| compound | symmetry | system | method | remark | result | experimental value |
|---|---|---|---|---|---|---|
| hexagonal BI3 | P6_3/m | - | optB86b-vdW | - | harmonic mean of the directional hole effective masses 2.266 m0 | - |
| orthorhombic SrPdFeAs2 | F222 | +1.6% [001] uniaxial strain | PET-OMat-S (machine-learned potential) | - | mean atomic volume 20.2 A^3/atom | - |
| tetragonal PrSCl | P4/nmm | - | DFT (PBEsol) | - | maximum local spin moment 1.923 Bohr magnetons | - |
| monoclinic Cs2SrSnGeTe4 | Cm | - | mBEEF | - | harmonic mean of the directional hole effective masses 0.530 m0 | - |
| LiPd2Sb | Fm-3m | on the lattice of YPd2Sb | MACE-MPA-0 (machine-learned potential) | - | bulk modulus K 32 GPa | - |
| Sr2LaTaO6 | R-3 | - | mBJ | doubtful | average electron effective mass 1.83 m0 | - |
| TiFe4Ir | F-43m | -2.4% uniaxial strain along [001] | DFT (PBEsol) | - | mean atomic volume 11.8 A^3/atom | - |
| tetragonal Mg4ZrAg5 | P4/mmm | - | TM | - | mean atomic volume 18.0 A^3/atom | - |
| tetragonal BaAgPS4 | I-4 | - | SevenNet-0 (machine-learned potential) | - | mean atomic volume 29.6 A^3/atom | - |
| InAlO3 | R3c | -1.5% biaxial strain in the (0001) plane, other dimensions held | HSE06 hybrid DFT | - | average electron effective mass 0.33 m0 | - |
| monoclinic LaYRh2In4 | C2/m | external pressure of 4.5 GPa | optPBE-vdW | - | calculated E_gap 0.00 eV | - |
| monoclinic C4H9N | P2_1/c | [100]–[010] shear strain: +6.75% | rVV10 | doubtful: the cell may not be fully relaxed | harmonic mean of the directional hole effective masses 2.987 m0 | - |
| monoclinic C10O10Tc2 | C2/c | - | HSE06 hybrid DFT | - | calculated lowest direct bandgap 3.737 eV | - |
| rhombohedral Sn4SiGe3 | R3m | -1.5% [0001] uniaxial strain | r2SCAN meta-GGA | - | unit cell dimension a 4.321 Å; cell length c 41.91 Å; density ρ 5.299 g/cm3; average nearest-neighbor distance ⟨dNN⟩ 2.580 Å; minimum first-shell distance around Si 2.579 Å; longest Si–neighbour distance in the first coordination sphere 2.590 Å | - |
| orthorhombic BaCa3O4 | Cmmm | - | HSE06 hybrid DFT | - | bulk modulus K 99 GPa | - |
| tetragonal YCd2Al2 | I4/mmm | - | HSE06 hybrid DFT | - | average DOS within approximately ±0.2 eV of the Fermi level 0.198 states/eV per atom | - |
| orthorhombic WMoRuNi | Pmm2 | - | r2SCAN meta-GGA | - | unit cell dimension a 2.754 Å; b 4.322 Å; cell length c 4.684 Å; density ρ 13.09 g/cm3; average nearest-neighbor distance ⟨dNN⟩ 2.649 Å; minimum first-shell distance around W 2.674 Å | - |
| monoclinic HgHO | C2/m | - | vdW-DF2 | without LO-TO splitting | highest phonon wavenumber at q = 0 (without LO–TO splitting) 4330 cm⁻¹ | - |
| U2Ir2Ga | P4/mbm | - | DFT (PBEsol) | - | net spin moment 0.13 μ_B/atom | - |
| Cd4Hg3S6Se | R3m | - | HSE06 hybrid DFT | - | density ρ 5.980 g/cm3; average nearest-neighbor distance ⟨dNN⟩ 2.564 Å; unit cell dimension a 4.202 Å; cell length c 72.06 Å; avg. NN distance at the Hg site (4 neighbors) 2.578 Å | - |
| trigonal Nb3Ru2Mo4 | P-3m1 | - | HSE06 hybrid DFT | - | calculated E_gap 0.00 eV | - |
| hexagonal SiTe | P6_3mc | - | r²SCAN+rVV10 | - | mean atomic volume 31.0 A^3/atom | - |
| tetragonal FeSi5 | I4/mcm | - | r²SCAN+rVV10 | - | average DOS within approximately ±0.4 eV of the Fermi level 0.449 states/eV per atom | - |
| rhombohedral As | - | -2% [1-100] uniaxial strain | DFT-LDA | - | mean atomic volume 20.4 A^3/atom | unstrained As (R-3m): volume 21.33 Å³/atom (78 K, diffraction) |